First-principles data

Ba2UMnS6 [Fm-3m], +1.5% uniaxial strain along [110]
functional: TASK
highest spin moment of any atom: 4.195 μB

rhombohedral ordered Zr<sub>0.8</sub>Ti<sub>0.2</sub>N [R-3m]
functional: HSE06
density of states N(E) averaged over approximately E<sub>F</sub> ± 0.2 eV: 0.289 states/eV per atom

rhombohedral Ca<sub>4</sub>P<sub>2</sub>HBr [R-3m]
functional: PET-OMat-S+D3(BJ) (machine-learned potential)
c<sub>44</sub>: 28.25 GPa
Poisson's ratio (Hill): 0.238
v<sub>L</sub> (polycrystal): 4.786 km/s
aggregate shear-wave velocity V<sub>S</sub>: 2.806 km/s
Debye temperature Θ<sub>D</sub> from the average sound velocity: 325.0 K

hexagonal PuS (plutonium monosulfide) [P6<sub>3</sub>/mmc], started as NiAs type
functional: PBEsol+SOC
magnetization M: 2.59 μB per atom

triclinic Pb<sub>4</sub>H<sub>6</sub>Cl<sub>10</sub>Si<sub>4</sub> [P-1], at 4.5 GPa
functional: r2SCAN+rVV10
V/N: 19.5 Å3/atom

monoclinic SbAs<sub>3</sub>Te<sub>6</sub> [P2<sub>1</sub>/m], +2.4% biaxial strain in the (001) plane
functional: HSE06
cell parameter a: 12.15 Å
lattice parameter b: 4.170 Å
c-axis lattice parameter: 13.44 Å
crystal density: 5.683 g/cc
mean distance to the closest neighbouring atom: 2.719 Å
d<sub>min</sub>(Te–first shell): 2.597 Å

trigonal NbW<sub>2</sub>S<sub>4</sub>Se<sub>2</sub> [P-3m1]
functional: r2SCAN+rVV10
formation energy per atom: -0.74 eV/atom

trigonal Mg<sub>5</sub>ZnSe<sub>3</sub>Te<sub>3</sub> [P3m1]
functional: PET-MAD-S 1.6 (machine-learned potential)
shear modulus (VRH average): 14.60 GPa
modulus of elasticity (Hill average): 39.31 GPa
c<sub>11</sub>: 66.14 GPa
c<sub>12</sub>: 33.28 GPa
c<sub>13</sub>: 28.30 GPa
c<sub>33</sub>: 72.39 GPa

orthorhombic intermetallic Co<sub>3</sub>AgCu<sub>3</sub> [Imm2]
functional: PET-OMat-S (machine-learned potential)
remark: without LO-TO splitting
highest-frequency Γ mode without LO–TO splitting: 266 1/cm

monoclinic HfGeO<sub>4</sub> (hafnium germanate) [Cm]
functional: optPBE-vdW
calculated band gap E<sub>g</sub>: 2.65 eV

Cu3Au-type PtCu<sub>3</sub>, -2% biaxial strain in the (110) plane
functional: TM
remark: doubtful
avg. Fermi velocity v<sub>F</sub>: 5.295 10⁵ m/s

rhombohedral Ga<sub>2</sub>B<sub>2</sub>P<sub>3</sub>Sb [R3m]
functional: HSE06
remark: doubtful: it includes the strain energy of another functional's geometry
formation energy per atom: -0.14 eV/atom

CoNi3Pt4 [I4/mmm]
functional: PBEsol
magnetization M: 0.69 μB per atom

hexagonal Ni<sub>6</sub>Ge<sub>2</sub>Si [P-62m]
functional: PET-OMat-S (machine-learned potential)
lowest zone-centre optic mode frequency (negative when imaginary): 112.0 1/cm

monoclinic Ge<sub>2</sub>PN<sub>3</sub> [P2<sub>1</sub>]
functional: HSE06
calculated band gap E<sub>g</sub>: 1.84 eV

trigonal ordered TiSnS<sub>3.5</sub>Se<sub>0.5</sub> [P3m1]
functional: rVV10
remark: without LO-TO splitting
highest-frequency Γ mode without LO–TO splitting: 345 1/cm

tetragonal ordered Cd<sub>0.2</sub>Hg<sub>0.8</sub>Se [I-4], -3% biaxial strain in the (001) plane
functional: N12
elastic strain energy: 7.310 meV atom⁻¹
mean in-plane stress (negative in compression): -1.312 GPa

rhombohedral LAO [R-3c]
functional: MACE-MPA-0+D3(BJ) (machine-learned potential)
V/N: 10.9 Å3/atom
measured: volume 10.85 Å³/atom (diffraction)

tetragonal intermetallic VAu<sub>6</sub>Zn [P4/mmm]
functional: rMS-RPBEl
magnetization M: 0.00 μB per atom

cubic intermetallic V<sub>4</sub>RhPt [F-43m]
functional: MS-B86bl
density of states N(E) averaged over approximately E<sub>F</sub> ± 0.2 eV: 0.830 states/eV per atom

BaRu2GeP [I4mm]
functional: HSE06
compression modulus: 77 GPa

hexagonal gold indium oxide (AuInO<sub>2</sub>) [P6<sub>3</sub>/mmc], on the lattice of AuBiO2
functional: HSE06
remark: doubtful
calculated band gap E<sub>g</sub>: 0.58 eV

monoclinic sodium antimonide (NaSb) [P2<sub>1</sub>/c]
functional: PBEsol
direction-averaged hole mass m<sub>h</sub> (harmonic mean): 0.640 m0

rhombohedral lithium calcium lead chloride (Li<sub>2</sub>CaPbCl<sub>6</sub>) [R3]
functional: PBEsol
remark: doubtful
direction-averaged hole mass m<sub>h</sub> (harmonic mean): 2.415 m0